Computed values

revTPSS predicts that CaF2-type NiSi2 has a volume of 13 Å³ per atom. Experimentally, it has a volume of 13.17 Å³/atom (diffraction).
r2SCAN+rVV10 gives SbTeSe4 in P2 a magnetic moment of 0.0 μB per atom.
r2SCAN meta-GGA predicts that CoNi6Al in Fm-3m (elements: metals) has an energy of the cheapest swap of two unlike atoms of -0.08 eV.
HSE06 hybrid DFT gives AgCu2PS4 in Pmn2_1 a calculated least direct gap of 2.62 eV.
r2SCAN+rVV10 predicts that Chevrel-phase Mo3S4 has a bulk modulus of 77 GPa.
r2SCAN+rVV10 predicts that Pb4SBr6 in Cm has a density of 6.63 g/cm³, an energy above competing phases of 23 meV/atom and a cohesive energy of 3.18 eV/atom.
r2SCAN+U predicts that chromium vanadium tungsten oxide (CrVW2O8) in C2/m has a magnetic moment of 0.6 μB per atom.
r2SCAN+rVV10, without spin-orbit coupling, averaged at 300 K, over all directions predicts that radium lanthanum gold sulfide (RaLaAuS3) in Cmcm has a mean hole mass of 0.96 mₑ.
r2SCAN meta-GGA gives the (111) surface of Ti-Ni-Cu compound Ti8NiCu3 in P4/mmm a surface energy of 2.0 J/m².
B3LYP gives CdCN2 in R-3m a volume of 14 Å³ per atom. In experiments on it, the volume is 13.10 Å³/atom (diffraction).
HSE06 hybrid DFT gives Ba2GaGeP in P2_1/m a calculated band gap of 0.3 eV.
HSE06 hybrid DFT gives TiGe2O6 in P-31m a calculated least direct gap of 4.13 eV and a calculated band gap with spin-orbit coupling of 3.74 eV.